First-principles data

DFT (PBEsol) run on tetragonal Sc4In2O (I4/mmm) (remark: without LO-TO splitting) finished: highest Γ-point phonon frequency = 487 cm⁻¹
rVV10 run on CuAu-type In0.5Ga0.5P, [001] axis strained uniaxially by -0.5% finished: calculated E_g (direct) = 0.537 eV; vs lab value: unstrained In0.5Ga0.5P (alloy, F-43m): band gap = 1.98 eV
DFT (PBEsol) run on orthorhombic LaBiAl2O6 (Imm2) finished: E_form = -2.8 eV per atom
DFT-LDA run on orthorhombic Pb4Se2STe (Cmmm) (remark: without LO-TO splitting) finished: highest Γ-point phonon frequency = 172 cm⁻¹
rVV10 run on Cr3PtN (Pm-3m) (remark: not the ground state; doubtful) finished: DOS within ~0.2 eV of E_F = 1.571 states/eV per atom
r2SCAN meta-GGA run on monoclinic ordered Si0.5Ge1.5C3 (Cm) finished: E_form = 0.9 eV per atom
DFT (PBEsol) run on tetragonal K2NaLiS2 (P-4m2) finished: cell volume per atom = 23 A^3/atom
HSEsol run on orthorhombic RbLiCu2Br4 (I222) finished: calculated bandgap = 3.5 eV
DFT (PBEsol) run on orthorhombic MgCdZn (Imma) finished: cell volume per atom = 19 A^3/atom
DFT (PBEsol) run on tetragonal TiPtNiZn (I-4m2) finished: lowest Γ-point phonon frequency excluding acoustic modes (imaginary reported as negative) = 142.3 cm⁻¹
AM05 run on monoclinic ordered Si0.25Ge0.75C (Pm) (remark: doubtful: it includes the strain energy of another functional's geometry) finished: E_form = 0.8 eV per atom
r2SCAN meta-GGA run on tetragonal HfPS (P4/nmm) finished: electron-phonon resistivity at 300 K = 33 uOhm cm
DFT (PBEsol) run on AlN (F-43m), -1% uniaxial strain along [110] finished: lowest Γ-point phonon frequency excluding acoustic modes (imaginary reported as negative) = 651.6 cm⁻¹, ⟨ε_∞⟩ = 4.643, directionally averaged long-wavelength refractive index = 2.155; vs lab value: unstrained AlN (P63mc): refractive index = 2.2; unstrained AlN (zinc blende, F-43m): electronic permittivity = 4.2
rVV10 run on monoclinic InSiTe2S (C2), under 2 GPa (remark: doubtful: the gap is so narrow that the bands may be crossed or inverted) finished: calculated E_g (direct) = 0.681 eV
r2SCAN meta-GGA run on MgVGe (P4/nmm) finished: a-axis length = 3.827 Å, c = 6.805 Å, ρ = 4.928 g cm⁻³, mean distance to the closest neighbouring atom = 2.637 Å, shortest bond length from V to its first coordination sphere = 2.571 Å, longest V–neighbour distance in the first coordination sphere = 3.006 Å
HSE06 hybrid DFT run on trigonal Pb2H2O2ClBr (P3m1) finished: lowest Γ-point phonon frequency excluding acoustic modes (imaginary reported as negative) = 28.76 cm⁻¹
PET-MAD-S 1.6+D3(BJ) (machine-learned potential) run on rutile SnO2, under +2.4% shear between [001] and [110] (remark: without LO-TO splitting) finished: highest Γ-point phonon frequency = 768 cm⁻¹; vs lab value: unstrained SnO2 (rutile (cassiterite), P42/mnm): highest zone-centre phonon = 773 cm⁻¹ (Raman)
WC run on tetragonal ordered Cs0.5Na0.5Cl (P4/nmm) finished: hole conductivity effective mass (directional harmonic mean) = 1.758 m0
r2SCAN meta-GGA run on triclinic Cd2GeSiAsP3 (P1) finished: cell volume per atom = 22 A^3/atom
PET-OMAD-S (machine-learned potential) run on zinc blende CdS (F-43m), [111] axis strained uniaxially by +0.75% finished: elastic strain energy = 0.298 meV atom⁻¹, uniaxial stress σ (positive in tension) = 0.507 GPa
DSH run on BaB2SiS6 (P1) finished: calculated E_g (direct) = 4.444 eV
optB88-vdW run on orthorhombic ordered AlP0.6As0.4 (Imm2) finished: hole conductivity effective mass (directional harmonic mean) = 0.420 m0
DFT (PBEsol) run on SrCuAgGeS3Se (P1) finished: Voigt–Reuss–Hill shear modulus = 19.58 GPa, aggregate Young's modulus Y (VRH) = 52.12 GPa, ω_max(Γ) of the simulation cell = 382.5 cm⁻¹, mixing enthalpy with respect to P1 SrAg2GeS3Se and P1 SrCu2GeS3Se = 2.352 meV atom⁻¹, Poisson's ratio from the Hill-averaged bulk and shear moduli = 0.331, isotropic aggregate V_P = 3.953 km/s
HSE06 hybrid DFT run on cubic Au4In7Sb (P-43m) finished: calculated bandgap = 0.0 eV